With vdW-DF2, we obtain for Co2B (dicobalt boride) (space group No. 70) (FM ordering) a magnetic moment of 0.6 μB per atom. In experiments on Co2B (I4/mcm), the net moment is 0.54 μB/atom (at a low temperature, by magnetometry, on a single crystal).
Calculations on CuNi2RuFe2 (space group No. 5) (↑↑↓ spin order) with r²SCAN yield a magnetic moment of 0.4 μB per atom.
With mBJ, we obtain for NiWO4 (space group P2/c) (at 8 GPa) a magnetic moment of 0.3 μB per atom.
Calculations on PdCo (space group No. 51) ((001) in-plane biaxial strain of -3%) with DFT-LDA yield a magnetic moment of 1.1 μB per atom. As measured, unstrained PdCo (Fm-3m) has a saturation moment per atom of 1.16 μB (extrapolated to 0 K and infinite field, magnetic induction).
Calculations on Sn3Gd (space group No. 123) with MS0 yield a magnetic moment of 0.0 μB per atom.
With B1WC, we obtain for Al2InVBa2S8 (space group No. 111) a magnetic moment of 0.1 μB per atom.
With vdW-DF, we obtain for CrFe2Rh (space group I4/mmm) (remark: doubtful) a magnetic moment of 0.6 μB per atom.
With mBEEF, we obtain for NiMn4C2As (space group No. 187) a magnetic moment of 1.2 μB per atom.
With DFT-LDA, we obtain for Fe13Ge3 (space group No. 221) a magnetic moment of 1.6 μB per atom.
With DFT-LDA, we obtain for MnIr4CuGa2 (space group P4/mmm) (remark: not the ground state) a magnetic moment of 0.4 μB per atom.
With r²SCAN, we obtain for GaFeRuCr (space group No. 216) (lattice fixed to that of CrRuFeAl) a magnetic moment of 0.8 μB per atom.
With r²SCAN, we obtain for FeGa2BiO6 (space group No. 146) (remark: not the ground state) a magnetic moment of 0.5 μB per atom.
Calculations on Co2SbAsO6 (space group Cmcm) with PBE+U yield a magnetic moment of 0.0 μB per atom.
With GGA-PBEsol, we obtain for Co6PdPtSi4 (space group No. 6) a magnetic moment of 0.2 μB per atom.
With PBEsol+SOC, we obtain for VRhCoPd (space group Pmmm) (remark: doubtful) a magnetic moment of 0.2 μB per atom.
Calculations on C15 ZrFe2 (space group Fd-3m) with AM05 yield a magnetic moment of 1.0 μB per atom. When it is measured, the net moment is 1.05 μB/atom (at 4.2 K).
Calculations on V2MnBaK2O8 (space group No. 164) ((11-20) in-plane biaxial strain of +2%) with AM05+U yield a magnetic moment of 0.4 μB per atom.
Calculations on NiIrCrTa (space group No. 47) with DFT-LDA yield a magnetic moment of 0.0 μB per atom.
Calculations on ZnEuSbF (space group No. 129) with DFT-LDA yield a magnetic moment of 1.7 μB per atom.
Calculations on IrY6O12 (space group No. 148) ([0001] axis strained uniaxially by +1.5%) with optPBE-vdW yield a magnetic moment of 0.2 μB per atom.
With vdW-DF-C09, we obtain for antiperovskite CuCo3N a magnetic moment of 0.7 μB per atom.
Calculations on In4Al8Fe9 (space group No. 1) ((100) in-plane biaxial strain of +2.25%, no out-of-plane cell relaxation) with HSE yield a magnetic moment of 1.0 μB per atom.
Calculations on Mn2Ir2Co2GaSi (space group P-4m2) with HSE yield a magnetic moment of 1.2 μB per atom.
Calculations on β-cobalt metal with GGA-PBEsol yield a magnetic moment of 1.6 μB per atom. Measurements on it find a saturation moment per atom of 1.7 μB (fcc, bulk phase value).
With DFT-LDA, we obtain for CrNiF6 (space group R-3) a magnetic moment of 0.0 μB per atom.
With r²SCAN, we obtain for NiPt2Co3Pd2 (space group No. 119) (lattice fixed to that of Fe2Co3Pt2Ni) a magnetic moment of 1.0 μB per atom.
Calculations on NiPdCoFe (space group No. 10) ((001) in-plane biaxial strain of +0.5%) with AM05 yield a magnetic moment of 1.4 μB per atom. Measurements on unstrained NiPdCoFe (alloy, Fm-3m) find a saturation moment per atom of 1.453 μB (50 K, isothermal magnetization).
Calculations on CoFeSi (space group No. 194) (lattice fixed to that of FeCoGa) with WC yield a magnetic moment of 0.8 μB per atom.
Calculations on MnSb4 (space group No. 69) with GGA-PBEsol yield a magnetic moment of 0.0 μB per atom.
With r²SCAN, we obtain for SnMn2F6 (space group P-31m) a magnetic moment of 1.1 μB per atom.
With r²SCAN, we obtain for Co3Fe2Ni2 (space group Imm2) (at 15 GPa) a magnetic moment of 1.7 μB per atom.
Calculations on PuSb (space group Fm-3m) (+2.25% biaxial strain in the (001) plane, other dimensions held) with r²SCAN yield a magnetic moment of 2.5 μB per atom. Measurements on unstrained PuSb (Fm-3m) find a saturation moment per atom of 0.335 μB (magnetization along the easy [100] axis).